crystal  symmetry  system  method  mean atomic volume [Å3/atom]  experimental value
HfPt$_{5}$Bi$_{2}$  No. 139  -  DFT (r2SCAN)  20  -
Bi$_{12}$ZnGa$_{11}$O$_{48}$  No. 65  -  hybrid DFT (HSE06)  12  -
BaO  No. 109  -  DFT (r2SCAN)  20  -
Gd$_{3}$BiO$_{6}$  No. 164  -  DFT (r2SCAN)  14  -
Bi$_{2}$Te$_{3}$  No. 12  -  r2SCAN+rVV10  35  Bi2Te3 (R-3m): volume = 33.87 Å³/atom (diffraction)
Ba$_{2}$Pd$_{5}$Ge$_{4}$  No. 64  -  DFT (r2SCAN)  21  volume = 20.69 Å³/atom (173 K, diffraction)
LaPdSb  No. 186  -  DFT (r2SCAN)  26  -
Ag$_{15}$InAl$_{16}$Se$_{24}$S$_{8}$  No. 1  -  r2SCANh  24  -
LiAlSi2N4  I-4  -  DFT (r2SCAN)  10  -
Cu2HgSnTe4  Pmn2_1, orthorhombic  -  r2SCAN+rVV10  30  -
GdIn$_{13}$TeSe$_{20}$  No. 1  -  r2SCAN+rVV10  27  -
NiCu$_{4}$Zn  No. 174  -  DFT (r2SCAN)  12  -
Y$_{5}$Th$_{2}$Ir$_{6}$  No. 139  -  DFT (r2SCAN)  22  -
Pt$_{2}$MnAl  No. 139  -  DFT (r2SCAN)  15  -
Ti$_{13}$Mo$_{6}$N$_{21}$  No. 162  -  DFT (r2SCAN)  10  -
Ti$_{4}$Tl$_{2}$C$_{3}$  No. 164  -  DFT (r2SCAN)  14  -
MgCd3Sb8Si2Br16  P3m1  -  r2SCAN+rVV10  33  -
Tl4SeCl2  I-42d  -  r2SCAN+rVV10  30  -
CsRh$_{10}$Al$_{8}$Te$_{2}$  No. 123  -  DFT-PBEsol  16  -
Ni$_{6}$GaGe$_{2}$Sb  No. 63  -  DFT (r2SCAN)  13  -
MgScZrN$_{3}$  No. 12  -  DFT (r2SCAN)  11  -
Sc$_{32}$N$_{31}$  No. 221  no spin  DFT (r2SCAN)  12  -
TlGaO$_{2}$  No. 92  -  r2SCANh  16  -
Zn$_{12}$ScZrTi$_{4}$O$_{7}$N$_{11}$  No. 7  -  hybrid DFT (HSE06)  12  -
CdIn2N2  P63/mmc  -  DFT (r2SCAN)  16  -
As$_{2}$Se$_{2}$S  No. 11  -  r2SCAN+rVV10  24  -
Pt$_{3}$In$_{5}$  No. 166  -  DFT (r2SCAN)  21  -
SrGeF6  R-3  -  DFT (r2SCAN)  15  -
Ba$_{4}$(CN$_{2}$)$_{2}$N  No. 12  -  r2SCAN+rVV10  24  -
B2 AuCd  No. 221  -  DFT (r2SCAN)  19  volume = 18.30 Å³/atom (diffraction)
LiBa$_{2}$Sn  No. 62  -  DFT (r2SCAN)  37  -
ximengite (BiPO$_{4}$)  -  -  DFT (r2SCAN)  15  volume = 15.08 Å³/atom (diffraction)